DFT results

rev-vdW-DF2 run on 3R-WSe2 in R3m, No. 160 finished: volume = 20.6 A^3/atom; vs observed: WSe2 (P63/mmc): volume 20.26 Å³/atom (diffraction)
MACE-MPA-0 (machine-learned potential) run on CoNi2Zn in R-3m, No. 166 finished: volume = 11.6 A^3/atom
PBEsol+D3(BJ) run on SnBiSe3 in R-3 finished: volume = 26.7 A^3/atom
PET-OMat-S (machine-learned potential) run on Ti2V2C3 in C2/m finished: volume = 10.9 A^3/atom
DFT-HSE06 run on ordered Cd0.6Hg0.4Se0.2S0.8 in Imm2, No. 44 finished: volume = 26.4 A^3/atom
DFT-r2SCAN run on ordered Mg0.5Cd0.5SnO3 in R3, No. 146 finished: volume = 12.1 A^3/atom
rVV10 run on ordered Bi2S0.5Se0.5Te2 in Cm, No. 8 finished: volume = 33.3 A^3/atom
DFT-r2SCAN run on TiSe in Pnma, No. 62 finished: volume = 17.5 A^3/atom; vs observed: volume 17.56 Å³/atom (diffraction)
DFT-r2SCAN run on SrCa2Au3 in P4/mmm, No. 123 finished: volume = 24.7 A^3/atom
PET-OMat-S (machine-learned potential) run on MnFe3Pt2Al6 in I4mm, No. 107 finished: volume = 12.8 A^3/atom
MACE-MPA-0+D3(BJ) (machine-learned potential) run on ZrTiNi2Ge2 in P-4m2 finished: volume = 15.6 A^3/atom
vdW-DF2 run on Hf3Sc3Ru4Ni2 in I4/mmm, No. 139 finished: volume = 17.5 A^3/atom
PET-MAD-S 1.6+D3(BJ) (machine-learned potential) run on ordered In0.75Ga0.25Se0.5S0.5 in Cm, No. 8 finished: volume = 24.8 A^3/atom
HSEsol+SOC run on Sc6S5 in C2/m, No. 12 finished: volume = 18.0 A^3/atom
PET-OMAD-S (machine-learned potential) run on Sn6Se5 in C2/m, No. 12 finished: volume = 26.1 A^3/atom
DFT-r2SCAN run on Ca2CuO3 in Immm, No. 71 finished: volume = 12.4 A^3/atom; vs observed: volume 12.56 Å³/atom (diffraction)